Calculated properties

formula & space group & system & experiment & functional & remark & volume [Å³ per atom] \\
\hline
Cs2B2ZrO6 & R-3m & - & - & B3PW91 & doubtful: it relaxed to a cell whose proportions differ from the given one's by over 8% & 18.2 \\
In3Pd2 & P-3m1 & under biaxial strain of -2.4% in the (0001) plane & - & HSE06 & - & 19.6 \\
WB2 & R-3m & - & WB2 (P6/mmm): volume = 8.03 Å³/atom (diffraction) & PBEsol & - & 9.1 \\
Mg4Na2Cs2As3P & I4mm & under 8 GPa pressure & - & TM & - & 22.5 \\